Simulation summary

[r²SCAN] WTiMoS6 [P3m1]: electronic density of states near the Fermi level (within about 0.4 eV) = 0.183 states/eV per atom
[PBE+D3(BJ)] Bi2Te2Se [R-3m], freestanding sheet, 2L: IP = 5.07 eV
[WC] Ba2FeNbO6 [P4/mmm] (remark: not the ground state; doubtful: it includes the strain energy of another functional's geometry): formation enthalpy = -2.58 eV/atom
[PBE] stishovite (SiO2), (100)-oriented surface, thickness t = 8.5 Å: CBM depth below vacuum = 4.08 eV; vs experimental value: SiO2 (amorphous): electron affinity 0.9 eV (300 K, approximate)
[Stillinger-Weber (force field)] Hg3Zn2CdS3Se3 [P31m]: volume per atom = 24.8 Å³ per atom
[RPBE+D3] 21R-SiC [R3m]: computed largest spacing between adjacent energy levels near the Fermi level = 1.866 eV, computed electronic gap between occupied and empty levels = 1.866 eV; vs experimental value: band gap 2.86 eV (21R, 4.2 K, indirect, exciton gap (exciton binding energy not added))
[LAK] TiNi4As2 [P4_2/mnm] (remark: doubtful: it includes the strain energy of another functional's geometry): formation enthalpy = -0.33 eV/atom
[PBE+D3(BJ)] ordered HfSe1.5Te0.5 [P2_1/m], neutral Se vacancy (V_Se) (site 1 of 3), pure-element reservoirs, 24-atom supercell: defect formation energy = 3.93 eV
[PBEsol] HfTiN [Pmn21], (100) surface, 6.2 Å film: E_vac − EF = 3.26 eV
[PBEsol] Ti2CrN3 [P-3m1], (10-10) surface, 10.3 Å film: E_vac − EF = 3.68 eV
[r²SCAN+D3(BJ)] InGaAl2S6 [Pm]: computed energy gap = 1.91 eV
[PBE] CdZnSSe [P3m1]: lattice parameter a = 4.089 Å, unit-cell parameter c = 6.829 Å, mass density = 4.850 g cm⁻³, mean nearest-neighbour (NN) spacing = 2.485 Å, average bond length from Cd to its 4 closest atoms = 2.600 Å
[PBE] perovskite LaLuO3, (100)-oriented surface, thickness t = 8.8 Å: IP = 5.11 eV
[r²SCAN] NbSi2 [P3112], Zr substituting for Nb, 1 in 9: ΔE_sub = 0.14 eV
[PW91] corundum-type Cr2O3, neutral Cr self-interstitial (Cr_i), 40-atom simulation cell: computed largest spacing between adjacent energy levels near the Fermi level = 0.363 eV, computed electronic gap between occupied and empty levels = 0.033 eV; vs experimental value: undoped Cr2O3 (eskolaite, R-3c): band gap 3.5 eV
[PBE] Cd4S3Te [Amm2]: lattice parameter a = 4.319 Å, b lattice parameter = 8.646 Å, unit-cell parameter c = 12.19 Å, mass density = 4.912 g cm⁻³, mean nearest-neighbour (NN) spacing = 2.607 Å, average bond length from S to its 4 closest atoms = 2.602 Å
[PBEsol] CoNi [R-3m], (10-10)-oriented surface, thickness t = 4.9 Å: electronic density of states near the Fermi level (within about 0.2 eV) = 1.399 states/eV per atom, degree of spin polarisation around EF = -77.45 %, max. atomic spin moment ms = 1.862 μB
[PBE+D4] BAlSb2 [R3m], (11-20)-oriented surface, thickness t = 8.1 Å: IP = 4.74 eV
[PBE] Au3Y3SeS5 [R3]: Γ-point frequency of the computational cell's topmost phonon branch = 292.7 1/cm
[r²SCAN+D3(BJ)] 3R-MoSSe [R3m], freestanding sheet, thickness 1 layer (remark: doubtful): IP = 5.47 eV
[PBEsol] ordered Sr0.75Ca0.25Mg2 [P3m1]: formation enthalpy = -0.11 eV/atom
[AM05] B1 MgS: volume per atom = 17.5 Å³ per atom; vs experimental value: volume 17.61 Å³/atom (diffraction)
[PBEsol] InGaO3 [R-3], (0001)-oriented surface, thickness t = 14.1 Å: computed min. direct gap = 1.755 eV; vs experimental value: bulk InGaO3 (β-Ga2O3 type, C2/m): band gap 3.3 eV (approximate)
[PBEsol] Sn2SiGeO8 [P1]: average bond length from Ge to its 4 closest atoms = 1.767 Å
[LDA] Zn5SSe2Te2 [R3m], (11-20) surface, 8.3 Å film: IP = 5.61 eV
[HSE06@PBE] Mo2S2SeTe [Pm], freestanding sheet, thickness 1 layer: computed min. direct gap = 2.043 eV
[r²SCAN] TiBi2AlO6 [R-3], (11-20)-oriented surface, thickness t = 11.1 Å: specific surface energy = 0.34 J m-2
[PBE] Ga3BP4 [R3m]: lattice parameter a = 3.732 Å, unit-cell parameter c = 36.86 Å
[LDA] NiCu [C2/m], (001)-oriented surface, thickness t = 8.4 Å: mean nearest-neighbour (NN) spacing = 2.400 Å, slab thickness d between the centres of the outermost atoms = 7.199 Å, shortest interatomic contact = 2.387 Å
[PBE] ordered InSb0.75As0.25 [P-43m]: volume per atom = 34.7 Å³ per atom
[PBE] MnP-type VAs: lattice parameter a = 5.863 Å, b lattice parameter = 3.339 Å, unit-cell parameter c = 6.269 Å, mass density = 6.812 g cm⁻³, mean nearest-neighbour (NN) spacing = 2.434 Å, shortest interatomic contact = 2.434 Å; vs experimental value: a = 5.85, b = 3.366, c = 6.289 Å (powder X-ray diffraction, on the paper's own axes), density 6.28 g/cm³
[PBE] YScTaNbO8 [P2] (remark: doubtful): conduction-band effective mass = 3.46 m₀